Task: estimate the DFT-PBEsol result for KAgSe(100) surface (space group No. 129) (13.3 Å film).
Answer: CBM depth below vacuum 3.02 eV

Task: estimate the r2SCAN+D3(BJ)-ATM result for TaAs (space group P63/mmc).
Answer: DOS within ~0.2 eV of E_F 0.307 states/eV per atom and average band velocity magnitude at E_F 4.082 10⁵ m/s

Task: estimate the HSE12 result for YIrPtSi2(100) surface (space group No. 129) (6.1 Å film) (remark: doubtful: it includes the strain energy of another functional's geometry).
Answer: specific surface energy 2.05 J/m²

Task: estimate the HISS+SOC result for ordered InAs0.2Sb0.8(100) surface (space group No. 82) (10.2 Å film) (remark: doubtful: the cells may differ in a second way, such as a distortion that only some of them made, so their differences needn't come from the stated change).
Answer: calculated min. direct gap 1.398 eV

Task: estimate the optB88-vdW result for B19 MoRh(001) surface (space group No. 51) (19.1 Å film).
Answer: DOS within ~0.2 eV of E_F 0.860 states/eV per atom

Q: What does DFT-HSE06 give for the (11-20) surface of HfZrCTe (space group P-3m1) (3.5 Å film) (remark: doubtful: it includes the strain energy of another functional's geometry)?
A: The specific surface energy is 1.28 J/m².

Task: estimate the DFT (LDA) result for Sr2Pd (space group I4/mcm).
Answer: average volume per atom 30.2 Å^3/atom

Q: What does DFT (LDA) give for CaIrO3-type MgGeO3?
A: The calculated widest band gap in the vicinity of the Fermi level is 2.711 eV and the calculated energy gap between occupied and unoccupied states is 2.711 eV.
Measurements on MgGeO3 (Pbca) find an optical gap of 5.68 eV (polycrystal, 295 K, diffuse reflectance).

Q: What does HSEsol give for SnSe3(100) surface (space group No. 11) (11.1 Å film)?
A: The valence band maximum below the vacuum level is 4.99 eV.

Task: estimate the HSE12 result for hcp Sn(0001) surface (16.0 Å film).
Answer: calculated band gap 0.00 eV
In the lab, bulk Sn (α) shows a band gap of 0.0 eV (300 K, direct).

Q: What does r2SCAN+rVV10 give for a substitutional Sn impurity at the Al site in SrAl2Se4 (space group No. 66) (1 in 16)?
A: The total spin moment per cell is 1 μ_B and the maximum local spin moment is 0.182 μ_B.

Q: What does DFT (LDA) give for a substitutional Nb impurity at the Si site in β-Si3N4 (space group No. 176) (1 in 18)?
A: The total spin moment per cell is 1 μ_B and the maximum local spin moment is 0.604 μ_B.

Q: What does DFT-HSE06 give for SrRh2B2 (space group No. 70)?
A: The DOS within ~0.4 eV of E_F is 0.139 states/eV per atom.

Task: estimate the DFT-r2SCAN result for a slab cut parallel to the (101) plane of Mn3N2 (about 11 Å thick) (remark: not the ground state).
Answer: DOS within ~0.2 eV of E_F 0.389 states/eV per atom, degree of spin polarisation around E_F -23.24 % and maximum local spin moment 3.709 μ_B

Q: What does DFT-r2SCAN give for BaBiS2F(100) surface (space group No. 129) (8.4 Å film)?
A: The specific surface energy is 0.36 J/m².

Q: What does DFT-r2SCAN give for Sr2HgAsSb(100) surface (space group No. 36) (6.9 Å film)?
A: The specific surface energy is 0.65 J/m².

Task: estimate the DFT-HSE06 result for the (100) surface of ScZrTaO6 (space group P42nm) (9.6 Å film).
Answer: CBM depth below vacuum 3.56 eV

Task: estimate the DFT-r2SCAN result for SrLaCo(001) surface (space group No. 63) (9.8 Å film).
Answer: DOS within ~0.2 eV of E_F 0.899 states/eV per atom

Task: estimate the DFT-PBEsol result for Rb2TcCl2I4(110) surface (space group No. 12) (12.2 Å film).
Answer: work function φ 5.18 eV

Q: What does DFT-r2SCAN give for Ca4AuSnN2(010) surface (space group No. 38) (3.5 Å film) (remark: doubtful: the cells may differ in a second way, such as a distortion that only some of them made, so their differences needn't come from the stated change)?
A: The DOS within ~0.2 eV of E_F is 0.504 states/eV per atom.

Task: estimate the r2SCAN+rVV10 result for Y2ScAg(110) surface (space group No. 123) (9.9 Å film).
Answer: specific surface energy 1.12 J/m²

Q: What does HSEsol+SOC give for Ba2LaAu(110) surface (space group No. 99) (11.1 Å film)?
A: The work function φ is 2.39 eV.

Task: estimate the DFT-PBEsol result for the neutral Ni vacancy in YNiCu (space group No. 51) (24-atom cell).
Answer: mean outward relaxation of the nearest neighbours around the defect -0.085 Å and max. displacement of host atoms 0.090 Å

Q: What does DFT-PBEsol give for the (100) surface of SrCoRuGe2 (space group I-4m2) (8.2 Å film)?
A: The specific surface energy is 1.60 J/m².

Q: What does DFT-r2SCAN give for Al(001) surface (space group No. 213) (6.9 Å film)?
A: The average distance from each atom to its closest neighbor is 2.700 Å, the film thickness (nucleus to nucleus) is 6.083 Å and the shortest nearest-neighbor distance is 2.617 Å.

Q: What does DFT-r2SCAN give for the (100) surface of MgY2Ga2 (space group P4/mbm) (14.6 Å film)?
A: The work function φ is 3.23 eV.

Q: What does DFT-PBEsol give for the (001) surface of Ir8Rh2Co (space group C2/m) (5.8 Å film)?
A: The DOS within ~0.2 eV of E_F is 1.666 states/eV per atom and the maximum local spin moment is 0.000 μ_B.

Task: estimate the GFN1-xTB (tight binding) result for a sheet of Ti2MoS6.
Answer: calculated band gap 0.00 eV

Q: What does r2SCAN+D3(BJ) give for the (100) surface of Pd4Au3Al (space group I4/mmm) (6.1 Å film) (remark: doubtful: it includes the strain energy of another functional's geometry)?
A: The specific surface energy is 1.82 J/m².

Task: estimate the DFT-PBEsol result for Cd substituting for Tl in KTlO2 (space group R-3m) (1 in 13).
Answer: total spin moment per cell 1 μ_B and maximum local spin moment 0.115 μ_B

Q: What does r2SCAN+rVV10 give for Ca2RuSi2(010) surface (space group No. 12) (6.4 Å film)?
A: The work function φ is 3.66 eV.

Q: What does DFT-r2SCAN give for a neutral native Mg interstitial in KMgAuSe2 (space group No. 13) (30-atom cell, from the pure elements)?
A: The formation energy E_f is 0.27 eV.